DFT results

| compound | symmetry | theory | remark | result | experimental value |
|---|---|---|---|---|---|
| BiTaO$_{4}$ | Pnna | vdW-DF-cx | - | lattice parameter a 5.658 Å; unit-cell edge length b 11.750 Å; c lattice constant 4.973 Å | a = 5.638, b = 11.773, c = 4.961 Å (diffraction, on the paper's own axes) |
| C40 NbSi2 | P6222 | DFT (r2SCAN) | - | lattice parameter a 4.796 Å; c lattice constant 6.579 Å | a = 4.797, c = 6.592 Å (CrSi2 type) |
| ThOTe | P4/nmm | rev-vdW-DF2 | - | lattice parameter a 4.134 Å; c lattice constant 7.584 Å | a = 4.118, c = 7.549 Å (PbFCl type) |
| Au2HfAl | Fm-3m | DFT (r2SCAN) | - | lattice parameter a 6.573 Å | a = 6.55 Å (Cu2AlMn type, from two-phase alloy of this nominal composition, X-ray powder diffraction) |
| NaB$_{15}$ | Imma | r2SCAN+rVV10 | - | lattice parameter a 5.831 Å; unit-cell edge length b 10.255 Å; c lattice constant 8.417 Å | a = 5.847, b = 10.298, c = 8.415 Å (diffraction, on the paper's own axes) |
| epsilon-TeI$_{4}$ | - | hybrid DFT (HSE06) | it relaxed far from the starting structure | lattice parameter a 23.385 Å; c lattice constant 9.169 Å | a = 16.12, c = 11.2 Å (tetragonal, X-ray diffraction) |
| CsTa3O6(SeO3)2 | P-3m1 | r2SCAN+D3 | - | lattice parameter a 5.542 Å; c lattice constant 10.470 Å | a = 5.515, c = 10.571 Å (293 K, diffraction) |
| Li4GeS4 | Pnma | r2SCANh | - | lattice parameter a 14.045 Å; unit-cell edge length b 7.732 Å; c lattice constant 6.162 Å | a = 14.034, b = 7.755, c = 6.15 Å (diffraction, on the paper's own axes) |
| K2FeGe3Se8 | P21 | PBE+D3 | D3 may have made this false | lattice parameter a 7.380 Å; unit-cell edge length b 12.042 Å; c lattice constant 17.482 Å; interaxial angle β 96.10 deg | - |
| Mn$_{2}$Mo$_{3}$O$_{8}$ | P6$_{3}$mc | BEEF-vdW | - | lattice parameter a 5.850 Å; c lattice constant 10.355 Å | a = 5.798, c = 10.271 Å (single crystal, 300 K, single-crystal X-ray diffraction) |
| BaV$_{6}$O$_{11}$ | P6$_{3}$/mmc | revPBE | - | lattice parameter a 5.865 Å; c lattice constant 13.430 Å | - |
| wurtzite-stannite Cu$_{2}$MgSiS$_{4}$ | - | B3LYP | - | lattice parameter a 7.647 Å; unit-cell edge length b 6.583 Å; c lattice constant 6.285 Å | a = 7.563, b = 6.448, c = 6.179 Å (293 K, diffraction, on the paper's own axes) |
| columbite NiNb$_{2}$O$_{6}$ | - | vdW-DF2 | - | lattice parameter a 14.312 Å; unit-cell edge length b 5.862 Å; c lattice constant 5.153 Å | a = 14.023, b = 5.677, c = 5.018 Å (columbite, orthorhombic, 300 K, Pbcn setting, powder XRD, on the paper's own axes) |
| OsSb2 | Pnnm | DFT (r2SCAN) | - | lattice parameter a 5.965 Å; unit-cell edge length b 6.722 Å | a = 5.912, c = 3.196 Å (on the paper's own axes) |
| antifluorite K$_{2}$S | - | DFT-PBEsol | - | lattice parameter a 7.336 Å | a = 7.39 Å (fluorite, X-ray diffraction) |
| Ag$_{2}$In$_{2}$GeSe$_{6}$ | Cc | LAK | - | lattice parameter a 13.151 Å; unit-cell edge length b 7.766 Å; c lattice constant 13.106 Å; interaxial angle β 109.24 deg | a = 12.692, b = 7.492, c = 12.644 Å (on the paper's own axes) |
| high-temperature Ru$_{2}$Ge$_{3}$ | - | PBE+D3 | - | lattice parameter a 5.728 Å; c lattice constant 9.240 Å | a = 5.709 Å (tetragonal Ru2Si3 type, x-ray diffraction) |
| Y$_{5}$Sn$_{3}$ | P6$_{3}$/mcm | hybrid DFT (HSE06) | - | lattice parameter a 8.942 Å; c lattice constant 6.581 Å | a = 8.902, c = 6.536 Å (precipitate in Ti alloy) |
| K3Nb2AsSe11 | Cc | SCAN | - | lattice parameter a 15.006 Å; unit-cell edge length b 13.106 Å; c lattice constant 9.982 Å; interaxial angle β 99.98 deg | - |
| beta-Ge$_{3}$N$_{4}$ | P6$_{3}$/m | HSE06+D3 | - | lattice parameter a 7.990 Å; c lattice constant 3.064 Å | a = 8.038, c = 3.074 Å (β) |
| SrSeO4 | P21/c | rev-vdW-DF2 | - | lattice parameter a 6.891 Å; unit-cell edge length b 7.375 Å; c lattice constant 8.688 Å; interaxial angle β 127.08 deg | b = 7.34 Å (single crystal, single-crystal X-ray diffraction, on the paper's own axes) |
| L12 TiRh$_{3}$ | - | BEEF-vdW | - | lattice parameter a 3.866 Å | a = 3.821 Å (AuCu3 type) |
| 1T-CrTe$_{2}$ | - | MS2 | - | lattice parameter a 3.795 Å; c lattice constant 6.042 Å | a = 3.782, c = 6.02 Å (single crystal, 120 K, single-crystal X-ray diffraction) |
| wurtzite ZnO | P63mc | DFT-PBE | - | lattice parameter a 3.279 Å; c lattice constant 5.293 Å | a = 3.24, c = 5.196 Å (wurtzite) |
| Pb$_{2}$O$_{3}$ | P2$_{1}$/c | PBE0 | - | lattice parameter a 7.606 Å; unit-cell edge length b 5.649 Å; c lattice constant 7.875 Å; interaxial angle β 112.93 deg | - |
| hexagonal Na$_{3}$Sb | P6$_{3}$/mmc | PBE0 | - | lattice parameter a 5.330 Å; c lattice constant 9.480 Å | a = 5.366 Å (Na3As type) |
| tetragonal SrC$_{2}$ | I4/mmm | BEEF-vdW | - | lattice parameter a 4.151 Å; c lattice constant 6.837 Å | a = 4.11, c = 6.68 Å (tetragonal) |
| NaMgF3 | Pnma | PBE0 | - | lattice parameter a 5.506 Å; unit-cell edge length b 7.675 Å; c lattice constant 5.358 Å | a = 5.487, b = 7.664, c = 5.358 Å (275 K, diffraction, on the paper's own axes) |
| mullite-type Bi$_{2}$Ga$_{4}$O$_{9}$ | - | SCAN | - | lattice parameter a 7.951 Å; unit-cell edge length b 8.311 Å; c lattice constant 5.905 Å | a = 7.93, b = 8.305, c = 5.898 Å (300 K, diffraction, on the paper's own axes) |
| hexagonal Fe$_{2}$P | - | DFT (r2SCAN) | - | lattice parameter a 5.780 Å; c lattice constant 3.400 Å | a = 5.87, c = 3.45 Å (C22 type) |
| Ba$_{4}$Ru$_{3}$O$_{10}$ | Cmce | PBE0 | - | lattice parameter a 5.775 Å; unit-cell edge length b 13.218 Å; c lattice constant 13.055 Å | a = 5.776, b = 13.271, c = 13.083 Å (single crystal, 295 K, single-crystal X-ray diffraction, on the paper's own axes) |
| K$_{3}$SmGa$_{3}$B$_{12}$S$_{12}$I | P6$_{3}$22 | DFT-PBE | - | lattice parameter a 13.053 Å; c lattice constant 9.358 Å | a = 12.921, c = 9.318 Å (293 K, diffraction) |